1. CdZn2O3 [Imm2]: GGA-PBE calculated smallest direct gap 0.160 eV
2. fluorite cadmium(II) fluoride [Fm-3m], (110) surface, 21.0 Å thin film: PBE0@PBE calculated smallest direct gap 5.989 eV; vs observed: bulk CdF2 (Fm-3m): smallest direct gap = 8.4 eV
3. FeSi-type ruthenium monosilicide: HSE (remark: doubtful: the step to a band edge, which was taken from another method's bands, may not hold here) calculated smallest direct gap 0.750 eV; vs observed: band gap = 0.26 eV (electrical transport)
4. copper diphosphide [P2_1/c]: HSE calculated smallest direct gap 1.555 eV
5. wurtzite SiGe [P6_3mc]: GGA-PBE calculated smallest direct gap 0.392 eV
6. MgHgZnTe3 [Imm2]: GGA-PBEsol calculated smallest direct gap 0.667 eV
7. lithium tetrachlorogallate [C2/m], 2D slab, 3-layer slab: LDA calculated smallest direct gap 3.044 eV
8. orthorhombic CsPbBr3 [Pnma], (010) surface, 9.1 Å film: optB88-vdW calculated smallest direct gap 3.202 eV